{"formula": "Mg2Sc2MoWO8", "sg": "C2/m", "case": "at 5 GPa", "xc": "r2SCAN+D3(BJ)-ATM", "remark": "not the ground state", "atomic volume [Å^3/atom]": 11}
{"formula": "MgRhZn", "sg": "Amm2", "case": "+2% biaxial strain in the (100) plane", "xc": "HSE06", "density of states N(E) averaged over approximately EF ± 0.2 eV [states/eV per atom]": 0.213, "strain energy Es [meV/atom]": 8.235, "average in-plane stress (σxx + σyy)/2 (tensile > 0) [GPa]": 4.130}
{"formula": "2H delafossite silver aluminium oxide", "case": "-1.5% biaxial strain in the (11-20) plane", "xc": "GAM", "strain energy Es [meV/atom]": 6.216, "average in-plane stress (σxx + σyy)/2 (tensile > 0) [GPa]": -5.510}
{"formula": "magnesium boronitride", "sg": "P63/m", "xc": "DD-RSH-CAM", "calculated Eg (direct) [eV]": 4.422}
{"formula": "FeBi2", "sg": "I4/mcm", "xc": "PET-OMat-S (machine-learned potential)", "E_form [eV atom⁻¹]": 0.3}
{"formula": "TaHfInC", "sg": "P-6m2", "xc": "PET-MAD-S 1.6 (machine-learned potential)", "minimum optical phonon frequency ω_min at the Γ point (imaginary modes negative) [cm⁻¹]": 45.53}
{"formula": "AuGeTe4", "sg": "C2/m", "case": "+2.4% biaxial strain in the (010) plane, other dimensions held", "xc": "PBEsol", "density of states N(E) averaged over approximately EF ± 0.2 eV [states/eV per atom]": 0.555, "strain energy Es [meV/atom]": 12.71, "average in-plane stress (σxx + σyy)/2 (tensile > 0) [GPa]": 2.949}
{"formula": "IrPdCuGa", "sg": "F-43m", "xc": "PET-OMAD-S (machine-learned potential)", "minimum optical phonon frequency ω_min at the Γ point (imaginary modes negative) [cm⁻¹]": 144.6}
{"formula": "Hf2ZrGa3Al6", "sg": "Fmmm", "case": "+1.6% biaxial strain in the (001) plane, other dimensions held", "xc": "r2SCAN", "⟨dNN⟩ [Å]": 2.750, "min. Al–1NN distance [Å]": 2.749, "longest Al bond length in the first coordination shell [Å]": 3.025}
{"formula": "Nb2Pt", "sg": "P4/nmm", "xc": "mBEEF", "calculated electronic band gap [eV]": 0.0, "observed": "Nb2Pt (P42/mnm): band gap = 0 eV (a metal, no gap)"}
{"formula": "In2AlP2Sb", "sg": "P-3m1", "xc": "LDA", "density of states N(E) averaged over approximately EF ± 0.2 eV [states/eV per atom]": 0.393}
{"formula": "K2SrCdCl6", "sg": "Fm-3m", "xc": "LC-ωPBE", "calculated electronic band gap [eV]": 11.0}
{"formula": "Ca4AsSeSCl", "sg": "I-4m2", "case": "+0.5% uniaxial strain along [100]", "xc": "HSE06", "calculated electronic band gap [eV]": 2.3}
{"formula": "MgTi2Sn", "sg": "P4/mmm", "xc": "PBEsol", "C13 [GPa]": 74.14, "C33 [GPa]": 148.1, "C44 [GPa]": 87.60, "direction-averaged Drude plasma frequency [eV]": 4.136, "Drude plasma frequency for light polarized in the basal plane [eV]": 4.385, "intraband plasma energy for polarisation parallel to the c axis [eV]": 3.587}
{"formula": "YAlO2S", "sg": "P4mm", "xc": "PBEsol", "static k value": 11}
{"formula": "TaWIr6", "sg": "P4/mmm", "xc": "r2SCAN", "a-axis lattice constant [Å]": 5.496, "cell parameter along the c axis [Å]": 3.881, "ρ_calc [g/cm3]": 21.50, "⟨dNN⟩ [Å]": 2.724}
{"formula": "Ti5C2N3", "sg": "P-6m2", "xc": "HISS", "density of states N(E) averaged over approximately EF ± 0.2 eV [states/eV per atom]": 0.342}
{"formula": "NaBaAlH6", "sg": "F-43m", "xc": "PBEsol", "direction-averaged hole mass mh (harmonic mean) [m₀]": 0.665, "GH [GPa]": 22.31, "aggregate Young's modulus Y (VRH) [GPa]": 54.83, "C11 [GPa]": 64.80, "C12 [GPa]": 18.15}
{"formula": "Au2CuSn", "sg": "R3m", "case": "-1.5% biaxial strain in the (10-10) plane", "xc": "rev-vdW-DF2", "calculated electronic band gap [eV]": 0.0}
{"formula": "Cd2ZnSe3", "sg": "Cmc21", "xc": "DD-RSH-CAM", "calculated electronic band gap [eV]": 2.3, "observed": "Cd2ZnSe3 (alloy, P63mc): band gap = 1.99 eV (295 K, photoluminescence)"}
{"formula": "Ti2MoAl", "sg": "P4/mmm", "xc": "MS2", "density of states N(E) averaged over approximately EF ± 0.2 eV [states/eV per atom]": 0.639, "average band velocity magnitude at EF [10⁵ m/s]": 3.641}
{"formula": "Zr6CO5", "sg": "P4/mmm", "xc": "HISS", "calculated electronic band gap [eV]": 0.0}
{"formula": "RuAl3", "sg": "P4/nmm", "xc": "PBEsol", "density of states N(E) averaged over approximately EF ± 0.2 eV [states/eV per atom]": 0.510}
{"formula": "ordered BiSBr0.5I0.25Cl0.25", "sg": "Fmm2", "xc": "r2SCAN+D3(BJ)", "conduction-band effective mass [m₀]": 0.20}
{"formula": "MnCuPt8", "sg": "P4/m", "xc": "HSE06", "remark": "not the ground state", "calculated electronic band gap [eV]": 0.0}
{"formula": "InGaAlSb3", "sg": "Pmm2", "xc": "r2SCAN+D4", "remark": "doubtful: it includes the strain energy of another functional's geometry", "E_form [eV atom⁻¹]": -0.2}
{"formula": "InGa4AlSb6", "sg": "P3m1", "case": "-1.5% uniaxial strain along [11-20]", "xc": "MACE-MPA-0 (machine-learned potential)", "strain energy Es [meV/atom]": 1.410, "uniaxial normal stress (compression negative) [GPa]": -0.979}
{"formula": "CdHfN2", "sg": "I-42d", "xc": "DD-RSH-CAM", "calculated Eg (direct) [eV]": 3.638}
{"formula": "TaCu5", "sg": "P4/mmm", "xc": "HSEsol+SOC", "calculated electronic band gap [eV]": 0.0}
{"formula": "SrPdRhGe2", "sg": "I-4m2", "xc": "PBEsol", "basal-plane resistivity scaling figure of merit (ρ0λ) [10⁻¹⁶ Ω m²]": 11.96, "ρλ along the c-axis [10⁻¹⁶ Ω m²]": 17.00, "Poisson's ratio (Voigt–Reuss–Hill average)": 0.381, "longitudinal acoustic velocity (polycrystalline average) [km s⁻¹]": 3.898, "speed of sound (shear waves, polycrystal) [km s⁻¹]": 1.710, "Debye temperature from elastic constants [K]": 215.8}
{"formula": "Cu2NiO2", "sg": "R-3m", "xc": "PBEsol", "remark": "without LO-TO splitting", "highest optical phonon frequency at Γ [cm⁻¹]": 420}
{"formula": "ordered ScTe0.5Se0.5", "sg": "P-6m2", "xc": "rSCAN", "density of states N(E) averaged over approximately EF ± 0.2 eV [states/eV per atom]": 0.645, "average band velocity magnitude at EF [10⁵ m/s]": 3.069}